A sheet of InAlSe3 (R3m) (1 layer) was studied in PET-OMAD-S+D3(BJ) (machine-learned potential), where its enthalpy of formation equals -0.50 eV/atom. LiBa3Nb2O9 (P-3m1) was studied in r2SCAN, where its density of states within about 0.4 eV of the Fermi energy equals 0.654 states/eV per atom. Within BEEF-vdW, Zn replacing Pt (Zn_{Pt}) in FeSi-type PtAl (1 out of 16) is found to have a density of states within about 0.4 eV of the Fermi energy of 0.137 states/eV per atom. A (001)-oriented slab of Mo (about 8 Å thick, with iron in place of the outermost molybdenum) was studied in PBEsol, where its average nearest-neighbor distance ⟨dNN⟩ equals 2.446 angstrom, its thickness t measured between outermost atomic centres equals 7.082 angstrom and its separation between a replacement atom and the closest atom in the rest of the thin film equals 2.237 angstrom. The (110) surface of ScTiO (P4/nmm) (8.9 Å film) was studied in HSE06, where its work function φ equals 3.18 eV. Cd replacing Zn (Cd_{Zn}) in Cu2ZnO4 (I41/amd) (1 out of 4) was studied in r²SCAN+D3(BJ) (remark: not the ground state), where its total spin moment per cell equals 16 Bohr magnetons and its largest atomic spin magnetic moment equals 1.032 Bohr magnetons. Bi substituting for Sr in SrTa2O6 (Pnma) (1 in 4) was studied in r2SCAN, where its lattice constant a equals 11.11 angstrom, its b equals 7.677 angstrom, its unit-cell parameter c equals 5.563 angstrom, its mean dopant–neighbour distance over the 8 closest atoms equals 2.534 angstrom and its relative change in mean atomic volume equals -0.051 %. SrIn5 (Cmmm) was studied in r²SCAN+SOC, where its density of states within about 0.2 eV of the Fermi energy equals 0.362 states/eV per atom. Within HSE06, the (010) surface of Y2PdGe (Amm2) (3.9 Å film) is found to have a theoretical energy band gap of 0.24 eV. Ba2Sr2CuAgSb2 (P-4m2) was studied in HSE06 (remark: doubtful: it includes the strain energy of another functional's geometry), where its alloy formation enthalpy from the F-43m parent compounds BaSrAgSb and BaSrCuSb equals 0.579 meV per atom. Within r2SCAN, a neutral vacancy on the Si sublattice (V_{Si}) (5-fold site) in YIrPtSi2 (P4/nmm) (40-atom supercell) is found to have an average outward displacement of the defect's nearest neighbors of 0.029 angstrom and a displacement d_max of the most displaced host atom of 0.215 angstrom. HgSbP (P3m1) was studied in r2SCAN (remark: doubtful: it relaxed to a cell whose proportions differ from the given one's by over 8%), where its cell volume per atom equals 25.5 Å³/atom. a (1 0 0)-oriented ScAsTe surface (P4/nmm) (5.8 Å thick) was studied in LDA, where its work function φ equals 4.82 eV. CaLa2O4 (Fd-3m) was studied in r²SCAN50, where its theoretical max. energy gap near EF equals 8.428 eV and its theoretical HOMO-LUMO gap equals 8.428 eV. A neutral In vacancy in In2SnTe (I-42d) (32-atom cell) was studied in HSE06, where its theoretical max. energy gap near EF equals 0.363 eV and its theoretical HOMO-LUMO gap equals 0.000 eV. CaPS3 (R-3) was studied in LDA, where its CBM effective mass equals 0.96 m_0. Ga4AlP4Sb (Cm) was studied in PBEsol, where its G_VRH equals 45.90 GPa, its VRH-averaged elastic modulus E equals 114.7 GPa, its Poisson's ratio νH in the Hill approximation equals 0.250, its empirically predicted hardness HV equals 6.931 GPa and its longitudinal wave speed cL in a polycrystal equals 5.703 km s⁻¹. Within HSE06, a (0 1 0)-oriented Sr2Ag2Ge surface (C2/c) (11.9 Å thick) (remark: doubtful: it includes the strain energy of another functional's geometry) is found to have a surface energy per unit area of 0.67 J/m². a (1 0 1)-oriented PdIn4 surface (P4/nbm) (4.3 Å thick) was studied in rMS-RPBEl, where its density of states within about 0.2 eV of the Fermi energy equals 0.401 states/eV per atom. The (110) surface of Al2PSb (I-42d) (6.2 Å film) was studied in r2SCAN, where its ionization energy equals 5.35 eV. Pd6MnNiS8 (P2/m) was studied in BEEF-vdW (remark: doubtful: it includes the strain energy of another functional's geometry), where its enthalpy of formation equals -0.39 eV/atom. Within r2SCAN, Rh4Co (C2/m) is found to have a density of states within about 0.2 eV of the Fermi energy of 1.188 states/eV per atom, a spin polarization near EF of -8.50 % and a largest atomic spin magnetic moment of 2.069 Bohr magnetons. Within SCAN+rVV10, Y2PtAg (P4/mmm) (remark: doubtful: it includes the strain energy of another functional's geometry) is found to have an enthalpy of formation of -0.94 eV/atom. Within r2SCAN, Ag2GeS3 (Cc) is found to have a cell volume per atom of 22.2 Å³/atom. In experiments on Ag2GeS3 (Cmc21), the volume is 22.06 Å³/atom (diffraction).